Calculated properties

crystal  symmetry  measured  method  remark  result
WTe2  P63mc  WTe2 (1T'): band gap = 0.06 eV (monolayer, film, epitaxial, approximate, spin-orbit gap, STS and ARPES)  r²SCAN+D4  -  calculated energy gap 1.13 eV
Ba2CuO2Cl  R3m  -  an optimally tuned hybrid (PBE-based, with a spin-orbit correction)  -  offset of the lowest direct gap above the band gap, calculated with the optimally tuned hybrid 0.02 eV
orthorhombic zirconium cobalt hydride (ZrCoH3)  Cmcm  density = 6.5 g/cm³  r²SCAN+rVV10  -  mass per unit volume 6.42 g/cc; E_hull (compound itself excluded from the hull) -65 meV/atom; atomisation energy per atom 4.06 eV atom⁻¹; DOS at the Fermi level 0.21 per eV per atom
rhombohedral RbTmO2  R-3m  -  DFT (PBE)  -  mass per unit volume 7.06 g/cc; E_hull (compound itself excluded from the hull) -70 meV/atom
monoclinic CaCuAlN2  P2/m  -  r²SCANh  -  ΔE_f -0.81 eV atom⁻¹
orthorhombic Lu2MgTiO6  Pmc21  -  r²SCANh  -  ΔE_f -3.56 eV atom⁻¹
monoclinic Cu2MgTiO4  C2/m  -  DFT (r2SCAN)  -  mass per unit volume 4.83 g/cc; atomisation energy per atom 5.39 eV atom⁻¹
monoclinic N2S3O2  C2/c  -  r²SCAN+D4  -  average volume per atom 17.4 A^3/atom
tetragonal CsLiCdSe2  I-4m2  -  hybrid DFT (HSE06)  -  calculated E_g^dir 2.63 eV
monoclinic cadmium orthotellurate (Cd3TeO6)  P21/c  -  hybrid DFT (HSE06)  -  net magnetization 0.00 μB/atom
rhombohedral aluminum oxyhydroxide (AlO(OH))  R3m  -  r²SCAN+rVV10  -  net magnetization 0.00 μB/atom
Sc2Ni6Be11  R-3m  -  DFT (r2SCAN)  -  ΔE_f -0.30 eV atom⁻¹
cubic NaAg2MoF6  Fm-3m  -  r²SCAN+U  the magnetic order is undecided  max. atomic moment 1.71 Bohr magnetons; net magnetization 0.24 T; ferromagnetic stabilization energy relative to the lowest competing magnetic order 0.0 meV per magnetic atom
rock-salt YN  Fm-3m  volume = 14.65 Å³/atom (diffraction)  DFT (r2SCAN)  -  average volume per atom 14.7 A^3/atom
La2Co3  P-3m1  -  DFT (r2SCAN)  -  net magnetization 0.99 μB/atom
orthorhombic Cs3Ni2I7  Pmm2  -  r²SCAN+rVV10  -  net magnetization 0.00 μB/atom